Calculated properties

- monoclinic Ag6AsPSe8 in Pm: DFT-PBEsol v_t (polycrystal) 1.327 km s⁻¹, Θ_D (elastic) 155.4 K
- orthorhombic Pd3Te2(100) in Cmcm, 5.8 Å film: DFT-PBEsol density of states within about 0.2 eV of the Fermi energy 0.477 states/eV per atom
- NiAs-type titanium(II) selenide in P63/mmc: GFN1-xTB (tight binding) density of states within about 0.4 eV of the Fermi energy 3.799 states/eV per atom
- orthorhombic Cd3S2Se in Fdd2, tellurium substituting for selenium, 1 in 4: ωB97X calculated widest gap in the density of states around E_F 6.125 eV, calculated gap between the highest occupied and lowest unoccupied levels 6.125 eV
- orthorhombic YTa7Se4 in Amm2, middle pair: HSE06+D3(BJ) (remark: doubtful: it includes the strain energy of another functional's geometry) pair interaction energy (negative = attractive) 0.194 eV
- K2HF in P4/mmm, Cs substituting for K (next to 4 F and 2 H), 1 in 16: DFT-PBEsol energy of substitution 0.24 eV
- tetragonal CrTi2Ge2 in P4/mbm, zirconium substituting for titanium, 1 in 12: DFT-r2SCAN lattice constant a 6.443 Å, lattice parameter c 3.633 Å, ⟨d⟩ from the doped site to its 6 NNs 2.707 Å, atomic volume change ΔΩ/Ω_0 1.463 %
- half-Heusler NbCoGe, zirconium substituting for niobium, 1 in 8: DFT-r2SCAN energy of substitution 0.14 eV
- trigonal Hf2ZrSn2Se10 in P-3m1, neutral vacant selenium site (site 4 of 5), 45-atom cell, from the pure elements: r2SCAN+D3(BJ) energy of formation 3.50 eV
- trigonal In3GaSe2S2 in P3m1, neutral vacant indium site (site 5 of 6), 48-atom cell: HSE06+D3(BJ) (remark: doubtful) calculated widest gap in the density of states around E_F 0.987 eV, net μ_spin per cell 0.500 Bohr magnetons, highest spin moment of any atom 0.054 Bohr magnetons
- ScCu4Al in F-43m, neutral N interstitial, 24-atom cell, from the pure elements: MS-PBEl (remark: doubtful: it includes the strain energy of another functional's geometry) energy of formation 0.84 eV
- trigonal ZnHfN2 in P3m1, oxygen substituting for nitrogen (6-fold site), 1 in 18: DFT-r2SCAN lattice constant a 3.246 Å, lattice parameter c 5.302 Å, ⟨d⟩ from the doped site to its 6 NNs 2.322 Å, atomic volume change ΔΩ/Ω_0 0.417 %
- tetragonal ditantalum silicide in I4/mcm, cadmium substituting for tantalum, 1 in 16: DFT-HSE06 density of states within about 0.4 eV of the Fermi energy 0.416 states/eV per atom
- V3Rh7, (100) thin film, about 13 Å thick ({110} on the underlying cubic axes), with Pt for the outermost Rh: DFT-HSE06 density of states within about 0.2 eV of the Fermi energy 0.509 states/eV per atom
- monoclinic sodium nickel dioxide in P21/c: PET-OMat-S (machine-learned potential) average volume per atom 10.2 Å^3/atom [measured: NaNiO2 (C2/m): volume = 9.98 Å³/atom (diffraction)]
- trigonal HfTi4Te10 in P-3m1, arsenic substituting for tellurium (site 5 of 5), 1 in 30: optPBE-vdW density of states within about 0.4 eV of the Fermi energy 0.473 states/eV per atom
- RuIr2Si2 in P-3m1: MACE-MPA-0 (machine-learned potential) lowest ω_opt(Γ) (< 0 if imaginary) 120.3 cm^-1
- tetragonal Ca2HfPt7P3 in I-4m2, neutral vacant platinum site (site 1 of 4), 26-atom cell: r2SCAN+D3(BJ)-ATM+SOC density of states within about 0.4 eV of the Fermi energy 0.319 states/eV per atom
- monoclinic Sr3Ag8In3 in C2/m, neutral vacant indium site (next to 6 Ag and 2 In), 28-atom cell: DFT (LDA) density of states within about 0.4 eV of the Fermi energy 0.432 states/eV per atom
- tetragonal TaNbSn(100) in I4mm, 3.5 Å film: DFT-r2SCAN work function φ 3.78 eV
- rhombohedral La2NiCuO6(11-20) in R-3, 10.9 Å film: DFT-r2SCAN surface energy γ 1.18 J/m2
- Ir2Pt, (010) thin film, about 12 Å thick, with Cu for the outermost Ir: DFT-r2SCAN density of states within about 0.2 eV of the Fermi energy 1.224 states/eV per atom
- monoclinic Y5ScN6(010) in C2/m, 5.1 Å film: r2SCAN+rVV10 calculated bandgap energy 0.00 eV
- monoclinic zinc diarsenide, silver substituting for zinc (site 1 of 2), 1 in 16: BEEF-vdW calculated gap between the highest occupied and lowest unoccupied levels 0.000 eV
- HfSnSSe3 in P2/m, Ga substituting for Sn (next to 2 S and 4 Se), 1 in 4: r2SCAN+D3(BJ) energy of substitution 0.51 eV
- MgSiPAs, (010) film, about 8 Å thick ({110} on the underlying tetragonal axes), with Sb for the outermost As: mBEEF E_vac − E_CBM 4.35 eV
- cubic La4PoTe3 in Pm-3m, neutral vacant lanthanum site (next to 2 Po and 4 Te), 32-atom cell, from the pure elements: DFT-r2SCAN (remark: doubtful) energy of formation 1.34 eV
- orthorhombic LaInAl in Pnma, neutral indium-on-lanthanum antisite, 24-atom cell, from the pure elements: DFT-r2SCAN energy of formation 2.15 eV
- YAlGeO5 in Pbam, Bi substituting for Ge, 1 in 4: DFT-PBEsol (remark: doubtful) net μ_spin per cell 0.500 Bohr magnetons, highest spin moment of any atom 0.100 Bohr magnetons
- inverse Heusler Fe2CoSi(110) in F-43m, 7.8 Å film: BEEF-vdW total magnetic moment per atom 1.37 Bohr magnetons per atom
- monoclinic SnGe5Si8 in Cm, neutral vacant germanium site (next to 3 Si and 1 Sn), 42-atom cell, from the pure elements: r2SCAN-L (remark: doubtful: it includes the strain energy of another functional's geometry) energy of formation 1.92 eV
- triclinic BiCrS3 in P-1: PBEsol+DMFT maximum long-time d-shell magnetic moment in the paramagnetic phase 3.131 Bohr magnetons, maximum short-time (τ = 0) d-shell moment 3.331 Bohr magnetons